Calculated properties

When Rh4Co in I4/m is calculated with HSE (remark: without LO-TO splitting), the highest Γ-point phonon frequency is 241 1/cm.

We ran r²SCAN on AlAsO4 in P21 (on the lattice of AlPO4) and found that its lowest zone-center optical phonon frequency (negative if imaginary) is 27.33 1/cm.

When AuCsO₂ in C2/m, No. 12 is calculated with HLE17, the hole effective mass (harmonic mean over directions) is 1.710 m_0.

We ran GGA-PBEsol on Nb4CN in I-4m2 and found that its electronic density of states near the Fermi level (within about 0.2 eV) is 0.764 states/eV per atom, its arithmetic mean of the Voigt and Reuss shear moduli is 83.62 GPa, its VRH Young's modulus is 221.9 GPa, its second-order elastic constant C11 is 417.9 GPa, its second-order elastic constant C12 is 180.3 GPa and its second-order elastic constant C13 is 135.4 GPa.

We ran r²SCAN on Al₄Ir₅Ge in P4/mmm, No. 123 (-1% uniaxial deformation along [110]) and found that its lowest zone-center optical phonon frequency (negative if imaginary) is 27.69 1/cm.

When magnetite (Fe3O4) in Fd-3m (+3% uniaxial strain along [001]) is calculated with r²SCAN+rVV10, the volume is 10.8 Å³/atom. As measured, unstrained Fe3O4 (Fd-3m) has a volume of 10.57 Å³/atom (diffraction).

When Ag₂B₂SeTe₃ in C2, No. 5 (under biaxial strain of +3% in the (001) plane) is calculated with HSE, the calculated band-gap energy is 1.78 eV.

When ZnCdMg₂O₄ in Cm, No. 8 is calculated with LDA, the electron effective mass m* is 0.22 m_0.

When Cd3Hg2S4Te in R3m is calculated with HSE, the E_form is -0.53 eV/atom.

When InAu₃AgLa in R3m, No. 160 is calculated with r²SCAN, the E_form is -0.49 eV/atom.

When Ir₇Mo in Fm-3m, No. 225 is calculated with rSCAN, the E_form is -0.13 eV/atom.

We ran r²SCAN on Be₄CdS₂Se₃ in Imm2, No. 44 (-3% uniaxial deformation along [010]) and found that its static dielectric constant κ is 8.6.

When Fr2AgYBr2Cl4 in I4/mmm is calculated with r²SCAN, the volume is 32.9 Å³/atom.

We ran r²SCAN+D3(BJ) on 3R-niobium(IV) selenide and found that its electronic density of states near the Fermi level (within about 0.2 eV) is 0.917 states/eV per atom and its average band velocity magnitude at E_F is 2.354 10⁵ m/s.

We ran vdW-DF3-opt1 on Au3PSe4 in Pmn21 and found that its calculated lowest direct bandgap is 0.520 eV.

We ran r²SCAN on potassium indium double tungstate (KInW₂O₈) in P-3m1, No. 164 and found that its average electronic part of the relative permittivity is 2.820, its isotropically averaged refractive index n(λ → ∞) is 1.679 and its birefringence (n_e − n_o) is -0.035.

We ran r²SCAN on Mn₃HgSTe₃ in Amm2, No. 38 (remark: not the ground state) and found that its lowest zone-center optical phonon frequency (negative if imaginary) is 17.71 1/cm.

We ran PET-OMAD-S (machine-learned potential) on stannite SnHgCu₂Te₄ and found that its arithmetic mean of the Voigt and Reuss shear moduli is 16.66 GPa, its VRH Young's modulus is 44.84 GPa, its second-order elastic constant C11 is 61.69 GPa, its second-order elastic constant C12 is 43.04 GPa, its second-order elastic constant C13 is 41.32 GPa and its second-order elastic constant C33 is 61.41 GPa.

When niobium(II) oxide (NbO) in P4/nmm, No. 129 is calculated with r²SCAN (remark: without LO-TO splitting), the highest Γ-point phonon frequency is 517 1/cm.

We ran SCAN on ZrMg₂O₄ in C2/m, No. 12 and found that its E_form is -3.31 eV/atom.

We ran GGA-PBEsol on Zr2CS MAX phase in P63/mmc (+1.5% biaxial strain in the (10-10) plane) and found that its intrinsic resistivity at 300 K is 14.4 μΩ-cm. As measured, unstrained Zr2CS (211 MAX phase, hexagonal, P63/mmc) has a resistivity of 176 μΩ cm (ceramic, 99.2% dense, 293.15 K, four-probe).

We ran r²SCAN+D3(BJ) on Cs4HFBr2 in P2/m (remark: doubtful: it includes the strain energy of another functional's geometry) and found that its E_form is -1.86 eV/atom.

We ran LDA on Al₂HgSeTe₃ in P1, No. 1 (remark: doubtful: it includes the strain energy of another functional's geometry) and found that its E_form is -0.42 eV/atom.

We ran mBEEF on AgY₂Cd in P4/mmm, No. 123 and found that its volume is 25.1 Å³/atom.